[DD-r²SCANH] montroydite (HgO), ε = -2.4% along [010], all other strain components zero: calculated bandgap = 2.27 eV; vs experiment: unstrained HgO (Pnma): band gap = 1.9 eV (powder)